NaLiBe2Sb2 (space group P-3m1), +3.6% uniaxial strain along [11-20], other dimensions held by PET-OMAD-S (machine-learned potential) -> ΔE vs. the undeformed cell 7.475 meV/atom, uniaxial stress (+ tensile, − compressive) 3.183 GPa
Mg3Pt2ZnSi2 (space group P3m1) by DFT-r2SCAN -> density of states N(E) averaged over approximately E_F ± 0.2 eV 0.258 states/eV per atom
Rb2Cd2SnTe4 (space group C2/m), on the lattice of Cs2Cd2SnTe4 by DFT-PBEsol (remark: without LO-TO splitting) -> ω_max(Γ) 157 cm-1
NaLiZrF6 (space group P312) by DFT-r2SCAN -> mean atomic volume 13.2 Å³ per atom
LuTi₂Al₄ (space group I4/mmm) by PET-OMAD-S (machine-learned potential) -> mean atomic volume 17.5 Å³ per atom
Sr₂CuO₃ (distrontium cuprate) (space group Immm), +2.4% biaxial (001) strain at constant perpendicular cell length by DFT (LDA) -> computed bandgap energy 0.00 eV; vs experimental value: unstrained Sr2CuO3 (Immm): optical gap 1.5 eV (roughly, the absorption edge, at an unstated temperature)
LiLuNiSn (space group F-43m), +2% biaxial (001) strain at constant perpendicular cell length by DFT-HSE06 -> computed bandgap energy 0.42 eV
B₃N₂P (space group I-4m2), P = 6 GPa by PBEsol on HSE06 bands with spin–orbit coupling -> orientation-averaged electron mobility at room temperature 546.8 cm² V⁻¹ s⁻¹, μ_e in the basal plane at room temperature 505.2 cm² V⁻¹ s⁻¹, μ_n (∥ c, T = 300 K) 629.8 cm² V⁻¹ s⁻¹, hole mobility μ_h at room temperature (averaged over directions) 181.5 cm² V⁻¹ s⁻¹, μ_h (⊥ c, 300 K) 226.8 cm² V⁻¹ s⁻¹, mobility of holes in the c direction at room temperature 91.02 cm² V⁻¹ s⁻¹
CaTiPt₂In (space group I-4m2) by PET-MAD-S 1.6 (machine-learned potential) (remark: without LO-TO splitting) -> ω_max(Γ) 233 cm-1
TiNiCuIn (space group F-43m) by DFT (LDA) -> mean atomic volume 13.6 Å³ per atom
MoIr₅Al₄ (space group P4/mmm) by DFT-r2SCAN -> computed bandgap energy 0.00 eV
orthorhombic barium disilicide, (010) in-plane biaxial strain of -0.8% by GW (G₀W₀@r²SCAN) -> computed direct band gap 1.492 eV; vs experimental value: BaSi2 (Pnma): smallest direct gap 1.39 eV (film, 500 nm, 295 K, direct absorption edge from photocurrent spectrum)
Sc2GeTe (space group P63/mmc), +2.4% uniaxial strain along [11-20] by DFT-r2SCAN (remark: without LO-TO splitting) -> ω_max(Γ) 267 cm-1
Cd₃SbClI₂ (space group Pm) by HSE12s -> polycrystalline transverse sound velocity 1.223 km s⁻¹, θ_D from elastic constants 120.0 K
SnZrBr₆ (space group R-3) by AM05 -> formation energy per atom -1.18 eV per atom
Ga₆AlAsSb₆ (space group Imm2), +1% strain along [100], no Poisson relaxation by SG4 -> computed direct band gap 0.235 eV